HgSrS2O8 (R-3); PBEsol+D3(BJ); computed lowest direct bandgap 3.466 eV
C6H8O5 (P2/c), at 3 GPa; rVV10; computed lowest direct bandgap 3.044 eV
GaAl3Cd2Te8 (C2); hybrid DFT (HSE06); computed lowest direct bandgap 2.419 eV; hole effective mass (harmonic mean over directions) 0.344 m_0
Y3TaO7 (Cmcm); GLLB-SC; computed lowest direct bandgap 5.993 eV
sphalerite-type cadmium selenide, +2.4% biaxial strain in the (110) plane, other dimensions held; evGW0@r2SCAN; computed lowest direct bandgap 1.438 eV; vs measured: unstrained CdSe (sphalerite, F-43m): band gap 1.7 eV (300 K, direct)
C2I4O2Pt2 (C2/c), -2.25% biaxial strain in the (001) plane; r2SCANh; computed lowest direct bandgap 2.479 eV
α-silicon nitride, +3.6% shear strain between [0001] and [11-20]; DD-r2SCANH; computed lowest direct bandgap 7.166 eV; vs measured: unstrained Si3N4 (P31c): optical gap 5.6 eV (powder, diffuse reflectance edge)
C2H6Zn (P21/c), at 2 GPa; r2SCAN+rVV10; computed lowest direct bandgap 4.846 eV
BiInTe3 (R3m); WC (remark: doubtful: the gap is so narrow that the bands may be crossed or inverted); computed lowest direct bandgap 0.900 eV
skippenite (Bi2Se2Te) (R-3m), +1.2% uniaxial strain along [0001]; r2SCAN+D3(BJ); computed lowest direct bandgap 1.051 eV; vs measured: unstrained Bi2Se2Te (alloy, R-3m): band gap 0.25 eV (ARPES at 10-80 K)
Rb2SBr4 (I4/mmm), +4.5% shear strain between [100] and [001]; GW (G₀W₀@r2SCAN); computed lowest direct bandgap 4.407 eV
ZnMgSeTe (R3m); AM05; computed lowest direct bandgap 0.623 eV